Benchmark for β-Sr2CrO4 (Pna21)

Volume. Calculations give 14.71 Å³/atom with r2SCAN+U. Experiment gives 14.80 Å³/atom (diffraction).